{"compound": "Ra3TeO6", "space_group": "P-1", "method": "derived from HSE06, and from the study of self-trapping (r2SCAN, with the carrier's self-interaction removed), with any spin-orbit correction", "theoretical band gap (including any spin-orbit correction) minus the self-trapped electron level depth [eV]": 2.32}
{"compound": "TiTc2", "space_group": "I4/mmm", "method": "r²SCAN", "V/N [Å3/atom]": 15}
{"compound": "(001)-oriented K2HgTe surface", "space_group": "P4/mmm", "method": "r²SCAN", "remark": "may be polar", "specific surface energy [J/m²]": 0.7}
{"compound": "Ti2IrBe", "space_group": "Fm-3m", "system": "(110) surface", "method": "r²SCAN", "WF [eV]": 4.2}
{"compound": "Cs4PdTe2Cl2", "space_group": "Cmmm", "system": "(110) surface, another cut", "method": "r2SCAN+rVV10", "remark": "may be polar", "specific surface energy [J/m²]": 0.4}
{"compound": "Ag2WS4", "space_group": "I-42m", "method": "HSE", "theoretical Eg [eV]": 2.2}
{"compound": "Si2As2H7", "space_group": "P-1", "method": "DD-RSH-CAM with spin-orbit coupling", "theoretical Eg [eV]": 4.8}
{"compound": "V13O31", "space_group": "P-6", "method": "r2SCAN+D4", "V/N [Å3/atom]": 14}
{"compound": "PdF2", "space_group": "P21/c", "method": "HSE", "formation energy per atom [eV atom⁻¹]": -1.4, "measured": "PdF2 (P42/mnm): formation enthalpy -495 kJ/mol (at 298 K, by solution calorimetry)"}
{"compound": "SrTi3O7", "space_group": "C2/c", "method": "r²SCAN", "density [g cm⁻³]": 4.40, "atomisation energy per atom [eV atom⁻¹]": 6.60}
{"compound": "Pd6Zn2B", "space_group": "I4/m", "system": "neutral vacancy on the Zn sublattice (V_Zn), Zn-rich conditions", "method": "r²SCAN", "defect formation energy [eV]": 2.3}
{"compound": "CsHf5N6", "space_group": "R-3m", "method": "r²SCAN", "density [g cm⁻³]": 11.50, "ΔE vs. competing phases [meV/atom]": 87, "atomisation energy per atom [eV atom⁻¹]": 6.75, "DOS(EF) [per eV per atom]": 0.21}
{"compound": "Rb3BiO3", "space_group": "P213", "method": "DD-r2SCANH with spin-orbit coupling", "Eg^dir − Eg (DD-r2SCANH) [eV]": 0.00}
{"compound": "HfTa2Co2CuInSn2", "space_group": "P3m1", "method": "r²SCAN", "theoretical Eg (direct) [eV]": 0.83}
{"compound": "Lu5CdSc5SiO18", "space_group": "Pc", "method": "r2SCAN0", "V/N [Å3/atom]": 12}
{"compound": "KTlZn2(BO3)2", "space_group": "P-1", "method": "r²SCAN", "area fraction of the dominant facet family in the Wulff shape [%]": 75, "ECS flatness": 4.88, "equilibrium crystal shape (ECS) elongation": 1.4, "energy of formation of a 5 nm nanocrystal [eV atom⁻¹]": -1.934}